{"compound": "tetragonal indium aluminum fluoride InAl2F9", "space_group": "#123", "method": "PET-MAD-S 1.6+D3(BJ) (machine-learned potential)", "volume [Å³/atom]": 13.9}
{"compound": "orthorhombic yttrium scandium nitride YSc2N3", "space_group": "#63", "system": "uniaxial [010] strain of -1.5%", "method": "r²SCAN", "volume [Å³/atom]": 14.6}
{"compound": "rock-salt LuS", "space_group": "Fm-3m", "method": "RPBE", "volume [Å³/atom]": 19.8, "measured": "volume = 19.21 Å³/atom (diffraction)"}
{"compound": "orthorhombic SnSi2O6", "space_group": "#21", "method": "MACE-MPA-0 (machine-learned potential)", "volume [Å³/atom]": 16.5}
{"compound": "LaLuAl2O6", "space_group": "P21/c", "method": "GGA-PBEsol", "volume [Å³/atom]": 12.7}
{"compound": "orthorhombic platinum nickel silicide PtNiSi2", "space_group": "#26", "system": "at a pressure of 5 GPa", "method": "optB86b-vdW", "volume [Å³/atom]": 13.3}
{"compound": "cubic intermetallic Nb6CoCu", "space_group": "#200", "method": "SevenNet-l3i5 (machine-learned potential)", "volume [Å³/atom]": 16.8}
{"compound": "ZrTi2N3", "space_group": "Immm", "system": "-1% biaxial strain in the (001) plane", "method": "r²SCAN", "volume [Å³/atom]": 10.3}